Calculated properties

Within MS2, the (11-20) surface of Ga4AlAs5 (space group Cm) (6.0 Å film) is found to have an ionization potential of 5.29 eV.
Within DFT-r2SCAN, tetragonal Mg3 S1 Se2 (space group I-4m2, no. 119) (remark: doubtful: it includes the strain energy of another functional's geometry) is found to have an energy of formation of -1.53 eV per atom.
Within DFT-PBE, orthorhombic cadmium copper germanide (CdCuGe) (space group Ima2, no. 46) (remark: doubtful: it includes the strain energy of another functional's geometry) is found to have an energy of formation of 0.13 eV per atom.
A (110) thin film of Li-Ag-Cd compound LiAg2Cd (thickness t ≈ 9 Å) was studied in DFT-PBE, where its work function equals 3.71 eV.
Neutral interstitial Cu (Cu_i) in hexagonal molybdenum tantalum sulfide (MoTaS4) (space group P-6m2, no. 187) (24-atom supercell, referenced to the pure elements) was studied in r²SCAN+rVV10 (remark: doubtful: it includes the strain energy of another functional's geometry), where its defect formation energy equals -0.30 eV.
Experiment gives Sb4Se3S3 (alloy, Pnma) a band gap of 1.33 eV (nanostructure, optical absorption). Within DFT-HSE06, Sb4Se3S3 (space group Cm) is found to have a calculated band gap of 0.33 eV.
A Nb-for-Ta substitution (Nb_Ta) in trigonal barium cadmium tantalate (Ba3CdTa2O9) (space group P-3m1, no. 164) (substituted fraction x = 1/4) was studied in HSE06@PBE, where its calculated widest gap near the Fermi level equals 5.084 eV and its calculated gap between filled and empty levels equals 5.084 eV.
Within PBE+D3(BJ), a neutral S-on-Se antisite (site 2 of 2) in Pt3S2Se4 (space group P-3m1) (36-atom cell, from the pure elements) is found to have a defect formation energy of -0.14 eV.
Within DFT (LDA), rhombohedral Ge1 Sb2 Se1 Te3 (space group R3m, no. 160) (remark: doubtful: the gap is so narrow that the bands may be inverted) is found to have a mean electron mass of 0.12 electron masses.
Within DFT-PBE, rhombohedral In2 P1 Sb1 (11-20) (space group R-3m, no. 166) (8.0 Å thin film) is found to have a density of states within about 0.2 eV of the Fermi level of 0.392 states/eV per atom.
Within RPBE, a (001) slab of orthorhombic strontium zirconate (SrZrO3) (space group Pnma, no. 62) (11.7 Å thin film) (remark: doubtful: it includes the strain energy of another functional's geometry) is found to have a surface energy of 0.97 J/m².
Within DFT-PBEsol, trigonal B1 In1 N1 Sb1 (11-20) (space group P3m1, no. 156) (7.2 Å thin film) is found to have an ionization potential of 4.38 eV.
Within DFT-r2SCAN, hexagonal Fe2 Ge1 Si1 (space group P-6m2, no. 187) (remark: doubtful: it includes the strain energy of another functional's geometry) is found to have an energy of formation of -0.06 eV per atom.
Experimentally, SrTiO3 (I4/mcm) has a volume of 11.84 Å³/atom (diffraction). Within CHGNet 0.3.0+D3(BJ) (machine-learned potential), tetragonal strontium titanate (space group I4/mcm, no. 140) is found to have a volume of 12.0 Å³ per atom.
Within DFT-PBEsol, triclinic Al1 As2 Ga10 In1 P10 (space group P1, no. 1) is found to have a mean distance from In to its 4 nearest neighbours of 2.531 Å.
When Mo0.5W0.5Se2 (monolayer, P63/mmc) is measured, the optical gap is 1.57 eV (monolayer, 300 K, photoluminescence). hexagonal tungsten molybdenum selenide (WMoSe4) (space group P-6m2, no. 187) was studied in DFT (LDA), where its calculated widest gap near the Fermi level equals 0.723 eV and its calculated gap between filled and empty levels equals 0.723 eV.
rhombohedral Se1 Sn1 Te1 Zn1 (space group R3m, no. 160) was studied in PBE+D3(BJ), where its lattice constant a equals 4.185 Å and its lattice constant c equals 23.61 Å.
tetragonal Au-Tl compound AuTl2 (101) (space group I4/mcm, no. 140) (6.7 Å thin film) was studied in DFT-PBEsol, where its mean distance to the nearest neighbour equals 2.837 Å, its distance between the film's outermost nuclei equals 5.275 Å and its shortest distance between two atoms equals 2.775 Å.
tetragonal vanadium manganese phosphide (VMnP) (space group P4/nmm, no. 129) was studied in PET-OMat-S (machine-learned potential), where its volume equals 12.2 Å³ per atom.
Within DFT-PBE, tetragonal Rh-Al compound RhAl3 (110) (space group P4/mmm, no. 123) (10.1 Å thin film) is found to have a surface energy of 1.47 J/m².
orthorhombic Fe-Co-Au compound Fe2CoAu (110) (space group Pmmm, no. 47) (6.4 Å thin film) was studied in DFT-PBEsol, where its work function equals 4.97 eV.
Within PBEsol+D3(BJ), a neutral Cu interstitial in rock-salt NaCl (space group Fm-3m) (32-atom cell, Na-rich) is found to have a defect formation energy of 4.82 eV.
Within DFT-r2SCAN, a neutral missing N atom (v_N) in orthorhombic Al3 As1 N1 P1 (space group Imm2, no. 44) (30-atom host supercell) is found to have a mean outward shift of the defect site's first shell of neighbours of 0.182 Å and a largest shift of a host atom of 0.293 Å.
A nanosheet of rhombohedral chromium(III) chloride (1L nanosheet) was studied in rev-vdW-DF2, where its ionization potential equals 6.77 eV.
Within DFT-PBE, L12 AgPt3 (111) (space group Pm-3m, no. 221) (9.1 Å thin film) is found to have a density of states within about 0.2 eV of the Fermi level of 0.847 states/eV per atom.
face-centered cubic ruthenium (110) (5.4 Å thin film) was studied in SevenNet-0 (machine-learned potential), where its surface energy equals 2.99 J/m².
A neutral N vacancy (site 5 of 8) in GeSi5N8 (space group Pm) (28-atom cell) was studied in DFT-r2SCAN, where its mean outward shift of the defect site's first shell of neighbours equals -0.128 Å and its largest shift of a host atom equals 0.368 Å.
A neutral Y-on-Rh antisite in YRh2 (space group Fd-3m) (24-atom cell) was studied in DFT-PBEsol, where its density of states within about 0.4 eV of the Fermi level equals 0.755 states/eV per atom.
Neutral interstitial O (O_i) in 2H-aluminum nitride (36-atom supercell, Al-rich conditions) was studied in LAK (remark: doubtful: it includes the strain energy of another functional's geometry), where its defect formation energy equals 1.51 eV.
Within DFT-r2SCAN, a (0001) slab of hexagonal tantalum silicide (TaSi) (space group P63/mmc, no. 194) (4.9 Å thin film) (remark: doubtful) is found to have a density of states within about 0.2 eV of the Fermi level of 0.804 states/eV per atom.
orthorhombic Au-In-Sn compound Au2InSn (100) (space group Pmn21, no. 31) (4.0 Å thin film) was studied in DFT-r2SCAN, where its work function equals 4.30 eV.
Experiment gives bulk ZnTe (F-43m) a band gap of 2.39 eV (2 K). Within HSE06@PBE, the (110) surface of ZnTe (space group F-43m) (15.3 Å film) is found to have a calculated band gap of 2.27 eV.